We ran PET-OMat-S (machine-learned potential) on Ta2WMo3C3N3 (P31m) and found that its volume is 10 A^3/atom.
When MoAl5 (P6322) is calculated with EAM (force field), the volume is 17 A^3/atom. Measurements on it find a volume of 15.43 Å³/atom (diffraction).